{"compound": "H2Cd2O3", "space_group": "P-3m1", "method": "rev-vdW-DF2", "energy of formation [eV/atom]": -1.1}
{"compound": "AlCu2Co2Ir", "space_group": "Imm2", "method": "DFT (LDA)", "remark": "doubtful: it includes the strain energy of another functional's geometry", "energy of formation [eV/atom]": 0.0}
{"compound": "Cu3KRb2P2", "space_group": "R-3m", "method": "MACE-MPA-0 (machine-learned potential)", "elastic constant C11 [GPa]": 31.95, "elastic constant C12 [GPa]": 9.93, "elastic constant C13 [GPa]": 20.51, "elastic constant C33 [GPa]": 46.88, "elastic constant C44 [GPa]": 7.75}
{"compound": "BiScBa2O6", "space_group": "P4/mmm", "system": "P4/mmm order with 33% unlike pairs", "method": "DFT-PBEsol", "calculated band gap [eV]": 0.0}
{"compound": "InB4N2P3", "space_group": "R3m", "method": "optB88-vdW", "density of states within about 0.2 eV of the Fermi level [states/eV per atom]": 0.120}
{"compound": "carbon dioxide", "space_group": "P4_2/mnm", "system": "at 4 GPa", "method": "HSE06+D3", "change in volume [%]": -21.77}
{"compound": "silver pyrosilicate", "space_group": "P2/c", "method": "DFT-r2SCAN", "calculated smallest direct gap [eV]": 0.813}
{"compound": "Ga4NP2As", "space_group": "Cm", "system": "-3% uniaxial strain along [001]", "method": "DFT-r2SCAN", "energy relative to the unstrained cell [meV/atom]": 8.098, "uniaxial stress, positive in tension [GPa]": -4.652}
{"compound": "GaRuMnNb", "space_group": "F-43m", "system": "-4.5% biaxial strain in the (001) plane, other dimensions held", "method": "TM", "net moment [μB/atom]": 0.2}
{"compound": "Ag2BaAs2", "space_group": "I4/mmm", "system": "at 1 GPa", "method": "SevenNet-l3i5 (machine-learned potential)", "volume [Å³/atom]": 24, "experiment": "Ag2BaAs2 (I4/mmm) at ambient pressure: volume 23.02 Å³/atom (295 K, diffraction)"}
{"compound": "GaIrTi", "space_group": "P6_3/mmc", "method": "rSCAN", "energy of formation [eV/atom]": -0.8}
{"compound": "C8H6BrN3O2", "space_group": "P-1", "system": "-2.4% biaxial strain in the (001) plane", "method": "r2SCAN+rVV10", "calculated smallest direct gap [eV]": 3.222}
{"compound": "neptunium diselenide", "space_group": "P4/nmm", "method": "MACE-MPA-0 (machine-learned potential)", "energy of formation [eV/atom]": -1.1}
{"compound": "In2Au5", "space_group": "Cccm", "method": "DFT (LDA)", "remark": "doubtful: it includes the strain energy of another functional's geometry", "energy of formation [eV/atom]": -0.1}
{"compound": "AlZnMg6", "space_group": "Amm2", "method": "DFT-PBEsol", "density of states within about 0.4 eV of the Fermi level [states/eV per atom]": 0.393, "energy relative to the P4/mmm order [meV/atom]": 0.446}
{"compound": "ZnPdLa2As2O2", "space_group": "P-4m2", "method": "WC", "volume [Å³/atom]": 18}